## Ga<sub>2</sub>SeS, neutral vacant gallium site (next to 1 Ga, 2 S and 1 Se) in a sheet, 32-site supercell
HISS results
theoretical largest gap near E<sub>F</sub>: 2.602 eV
total magnetic moment per cell: 1 Bohr magnetons
maximum spin magnetic moment on a single atom: 0.374 Bohr magnetons

## hexagonal BaLaZn<sub>4</sub> in P6/mmm, hexagonal, substitutional calcium on the barium site, 11.1% Ca doping
WC results
electronic density of states near the Fermi level (within about 0.4 eV): 0.747 states/eV per atom

## rhombohedral Ge<sub>5</sub>Si<sub>4</sub>C in R3m, rhombohedral, (11-20) face, 7.6 Å thick
DFT-PBEsol results
remark: doubtful: the gap is so narrow that the bands may be crossed or inverted
theoretical E<sub>g</sub>: 0.0 eV

## rhombohedral Ti<sub>3</sub>TaCo<sub>8</sub> in R3m, rhombohedral, neutral vacant cobalt site (site 4 of 4), 36-atom host supercell, chemical potentials taken from the elemental phases
DFT-PBEsol results
formation enthalpy: 2.1 eV

## tetragonal ScCo<sub>2</sub>NiC in P4/mmm, tetragonal, neutral antisite cobalt on the nickel sublattice, 30-site supercell
DFT-HSE06 results
electronic density of states near the Fermi level (within about 0.4 eV): 0.311 states/eV per atom

## In3GaAl2N4P2 in C2
SevenNet-l3i5 (machine-learned potential) results
VRH shear modulus G: 37.79 GPa
Young's modulus (Voigt–Reuss–Hill average): 101.4 GPa
highest phonon frequency at q = 0 for the cell used in the calculation: 559.2 1/cm
ΔE<sub>mix</sub> vs. Imm2 Ga<sub>2</sub>AlN<sub>2</sub>P and Imm2 In<sub>2</sub>AlN<sub>2</sub>P: 4.894 meV per atom
Poisson's ratio (Voigt–Reuss–Hill average): 0.341
empirical-model Hv: 5.707 GPa

## perovskite SrFeO<sub>3</sub>
r2SCAN-L results
magnetization M: 0.7 μB/atom
observed: saturation moment per atom = 0.7 μB (in a saturating field, 4 K, pulsed-field magnetization along [111])

## ZnAl<sub>2</sub>O<sub>4</sub> spinel in Fd-3m, cubic, substitutional arsenic on the zinc site, sublattice concentration 1/4
TASK results
total magnetic moment per cell: 0.995 Bohr magnetons
maximum spin magnetic moment on a single atom: 0.446 Bohr magnetons

## orthorhombic K<sub>3</sub>F<sub>2</sub>Br in Immm, orthorhombic, (100) face, 10.7 Å thick
DFT-HSE06 results
theoretical lowest direct bandgap: 4.559 eV

## TiIrO4 in Pmn21, neutral Ir vacancy, 48-atom cell, from the pure elements
DFT-r2SCAN results
remark: doubtful
formation enthalpy: 3.3 eV

## SrRuZnP in P4/nmm
vdW-DF3-opt2 results
electronic density of states near the Fermi level (within about 0.4 eV): 0.446 states/eV per atom

## Zr3TaWC5 in Cm, neutral Ta-on-Zr antisite (site 3 of 3), 30-atom cell
vdW-DF-C09 results
electronic density of states near the Fermi level (within about 0.4 eV): 0.279 states/eV per atom

## WCr3Al2C2 in P3m1
DFT-r2SCAN results
remark: without LO-TO splitting
highest phonon wavenumber at q = 0 (without LO–TO splitting): 694 1/cm

## rhombohedral Zr<sub>3</sub>VS<sub>8</sub> in R-3m, rhombohedral, free-standing 2D crystal, layer count 1
r2SCAN+D3(BJ) results
magnetization M: 0.1 μB/atom

## HgTlCl, (100)-cut slab, approximately 9 Å thick, indexed in the unit cell of the ordered structure
HISS results
theoretical E<sub>g</sub>: 1.4 eV

## cubic BaF<sub>2</sub>, (110) face, 8.7 Å thick
DFT-r2SCAN results
E<sub>surf</sub>: 0.5 J/m2
observed: BaF2 (Fm-3m): surface energy = 0.28 J/m² (single crystal, solid-vapour)